DFT results

Formula  Symmetry  Case  Theory  Remark  Result  measured
Ti3TaAl2N2  P-3m1, No. 164  -1.5% strain applied along the [11-20] axis  PET-MAD-S 1.6 (machine-learned potential)  -  elastic strain energy 2.431 meV/atom; uniaxial tensile stress (negative in compression) -3.821 GPa  -
Ca2Fe2N3  C2/m, No. 12  -  r2SCAN  -  a-axis lattice constant 9.825 Å; b-axis length 3.262 Å; unit cell dimension c 5.588 Å; density 4.514 g cm⁻³; average nearest-neighbor distance 2.001 Å; β angle of the conventional unit cell 106.2 °  -
La3CuGeS7  P63, No. 173  cell parameters taken from La3CuPbS7  HSE06  -  theoretical energy gap 2.91 eV  unstrained La3CuGeS7 (P63): band gap 2.57 eV
Sr2VNbO6  C2/m, No. 12  in the ferromagnetic phase  PBEsol  -  electronic DOS in a window of about ±0.4 eV centered on the Fermi energy 0.346 states/eV per atom  -
Ta4Mo3  I4/mmm, No. 139  -1% strain applied along the [100] axis  EAM (force field)  -  V/N 16.9 Å^3/atom  -
BaYSe2Cl  P4/mmm, No. 123  -  LDA  -  wavenumber of the lowest-lying optical phonon at the Brillouin zone centre (negative if imaginary) -59.85 cm-1  -
Ca2ScAg4Ge3  P-4m2, No. 115  -  MACE-MPA-0 (machine-learned potential)  without LO-TO splitting  highest optical phonon frequency at Γ 195 cm-1  -
RuRhNiCo  Cmm2, No. 35  -  r2SCAN-L  doubtful: it includes the strain energy of another functional's geometry  formation enthalpy 0.29 eV per atom  -
NbOs3  Pm-3m, No. 221  -  TM  -  V/N 14.7 Å^3/atom  -
MnFe4Co2Pd  I4/mmm, No. 139  -  MACE-MPA-0 (machine-learned potential)  without LO-TO splitting  highest optical phonon frequency at Γ 293 cm-1  -
SrAuAs  P-6m2  at 0.5 GPa  r2SCAN+D4  -  electronic DOS in a window of about ±0.2 eV centered on the Fermi energy 0.056 states/eV per atom  -
tausonite (STO)  -  -1.2% (111) biaxial strain  GW (G₀W₀@r2SCAN)  -  theoretical energy gap 3.48 eV  unstrained SrTiO3 (cubic perovskite, Pm-3m): band gap 3.2 eV
IrGe  P63/mmc, No. 194  -  MVS  -  electronic DOS in a window of about ±0.2 eV centered on the Fermi energy 0.333 states/eV per atom; average Fermi velocity 8.580 10⁵ m/s  -
NbMoCu3Al3  Pmm2  +2.4% uniaxial strain along [001]  r2SCAN  -  V/N 14.3 Å^3/atom  -
PbSrCrSnO6  F-43m, No. 216  -  PBEsol  -  degree of spin polarisation around EF 100 %; maximum site-projected spin moment 1.912 μ_B  -
WCo2  Fd-3m, No. 227  spin polarisation off  PBEsol  -  V/N 11.6 Å^3/atom  -
ScLaAl2O6  P-3m1, No. 164  -  SevenNet-l3i5+D3(BJ) (machine-learned potential)  -  bulk elastic modulus 163 GPa  -
Nb5WCo4  P4/mmm, No. 123  -0.75% strain applied along the [001] axis  HISS  -  V/N 14.3 Å^3/atom  -
HfNi4Li  F-43m, No. 216  -  r2SCAN+rVV10  -  formation enthalpy -0.31 eV per atom  -
AgSe2O5  C2/c, No. 15  -  rev-vdW-DF2  -  V/N 15.1 Å^3/atom  -
C12H4N4S3  Pna21, No. 33  -  HSE06+D3(BJ)  -  theoretical minimum direct band gap 1.979 eV  -
BaCd3O4  Cmmm, No. 65  -  HSE06  -  theoretical minimum direct band gap 0.986 eV  -
ordered Mg0.375Hg0.25Zn0.375S  P3m1, No. 156  -  r2SCAN  -  harmonic mean of the directional hole effective masses 0.568 m0  -
dichromium carbide  I4/mcm, No. 140  -  MS1  -  electronic DOS in a window of about ±0.2 eV centered on the Fermi energy 0.705 states/eV per atom  -
KPH  P1, No. 1  +3% strain applied along the [100] axis  PBEsol  doubtful  harmonic mean of the directional hole effective masses 2.250 m0  -
hydrogen chloride  I4mm, No. 107  P = 1.5 GPa  rev-vdW-DF2  -  V/N 16.6 Å^3/atom  HCl (Cmc21) at ambient pressure: volume 19.77 Å³/atom (diffraction)
Cu6SnWS8  F-43m  -  MACE-MPA-0 (machine-learned potential)  -  V/N 20.1 Å^3/atom  -
ordered Cd0.2Hg0.4Zn0.4S  R3m, No. 160  P = 4 GPa  HSE06  -  theoretical energy gap 1.35 eV  -
Hg2SnBi5  Cm  -  BEEF-vdW  -  electronic DOS in a window of about ±0.2 eV centered on the Fermi energy 0.471 states/eV per atom  -
La2FeIr4Pb3  P-4m2, No. 115  -  HSE06  -  formation enthalpy -0.29 eV per atom  -
VSn2S5Se  P3m1, No. 156  -  PBEsol+DMFT  -  theoretical energy gap 0.00 eV  -
ordered Cd0.625Hg0.375S  P3m1, No. 156  +1.6% equibiaxial strain in (11-20), other strain components zero  r2SCAN  -  theoretical minimum direct band gap 0.551 eV  -